Calculated properties

crystal; space group; system; functional; remark; result; experiment
B2 AgMg; -; -; SevenNet-0 (machine-learned potential); -; "VRH shear modulus G 11.91 GPa; aggregate Young's modulus Y (VRH) 33.47 GPa; elastic constant C11 62.84 GPa; elastic constant C12 57.22 GPa; elastic constant C44 27.65 GPa; polycrystalline Poisson's ratio ν (Hill average) 0.406"; C11 87.2 GPa (beta', single crystal, 77 K), C12 56.35 GPa (single crystal, 300 K, ultrasonic pulse-echo), C44 48 GPa (B2, single crystal, 298 K)
intermetallic CaPb; P4/mmm; -; RPBE; -; density of states within about 0.4 eV of the Fermi energy 0.411 states/eV per atom; -
graphite (C); P63/mmc; [1-100]–[11-20] shear strain: +3.38%; r2SCAN+rVV10; -; "strain energy per atom 14.24 meV/atom; shear stress 15.44 GPa"; -
Hf2S3Te; P3m1; same cell size and shape as Mo2S3Te; rVV10; -; density of states within about 0.2 eV of the Fermi energy 0.667 states/eV per atom; -
SrCa3Fe2O6 (strontium calcium iron oxide); Cm; -; PBE+U; -; net magnetic moment μ 0.0 μB/atom; -
GaAlO3 (gallium aluminum oxide); R3; -; GLLB-SC; -; electron effective mass 0.38 m0; -
K2NiAs2; Cmcm; +2.4% biaxial strain in the (100) plane; LDA; -; "strain energy per atom 5.319 meV/atom; mean in-plane normal stress in the tension-positive convention 1.470 GPa"; -
HfSn3Se8 (hafnium tin selenide); P1; -; GGA-PBE; -; formation energy -0.4 eV per atom; -
In2NAs; P-4m2; on the lattice of In2NP; LDA; doubtful; density of states within about 0.2 eV of the Fermi energy 0.135 states/eV per atom; -
cubic BAs; -; [110]–[001] shear strain: +2.25%; HSE; -; calculated band gap E_g 1.8 eV; unstrained BAs (cubic (zinc blende), F-43m): band gap 1.82 eV (single crystal, 300 K, UV-visible absorption)
HfWSbP; Imm2; (001) plane strained biaxially by -2.4%; GGA-PBE; -; calculated band gap E_g 0.0 eV; -
ScTaO4 (scandium tantalum oxide); Pc; -; GGA-PBEsol; -; "minimum distance from Sc to its nearest neighbors 2.064 Å; longest Sc–neighbour distance in the first coordination sphere 2.241 Å"; -
MgSn2CoO4; Pm; -; GGA-PBEsol; -; net magnetic moment μ 0.0 μB/atom; -
CoNi3Si4 (cobalt nickel silicide); Pm; (010) plane strained biaxially by +4.5%; GGA-PBEsol; -; cell volume per atom 12 Å³ per atom; -
intermetallic LuNi5; P6/mmm; (11-20) plane strained biaxially by -1.2%; GGA-PBEsol; -; cell volume per atom 13 Å³ per atom; unstrained LuNi5 (P6/mmm): volume 13.39 Å³/atom (diffraction)
Ga3P2As; P3m1; same cell size and shape as In3P2As; GFN1-xTB (tight binding); -; bulk modulus K 28 GPa; -
GeSb2Se2Te2; -; free-standing 2D crystal; rVV10; -; formation energy -0.1 eV per atom; -
intermetallic Cs5Ag3; P3m1; -; GGA-PBE; -; formation energy 0.1 eV per atom; -
half-Heusler LiZnAs; F-43m; -; PBE+D3; doubtful: it includes the strain energy of another functional's geometry; formation energy -0.6 eV per atom; -
Ta2O5 (tantalum oxide); Cmmm; -; GGA-PBE; -; "lattice constant a 3.866 Å; b lattice parameter 13.14 Å; c 3.886 Å; D_calc 7.434 g cm⁻³; mean NN distance 1.947 Å; minimum distance from Ta to its nearest neighbors 1.912 Å"; Ta2O5 (phase not stated): density 8.2 g/cm³ (given as specific gravity)
SnGeSi6; P-42m; -; GGA-PBE; -; cell volume per atom 22 Å³ per atom; -
SiSe2; P42/mnm; -; PET-OMat-S+D3(BJ) (machine-learned potential); -; cell volume per atom 21 Å³ per atom; SiSe2 (Ibam): volume 28.28 Å³/atom (diffraction)
Cd2Be2S3Se; Pmm2; -; GGA-PBE; -; calculated band gap E_g 1.6 eV; -
Zr2Ni3Ge2Si2; Cmce; -; GGA-PBE; -; maximum spin magnetic moment on a single atom 0.000 μB; -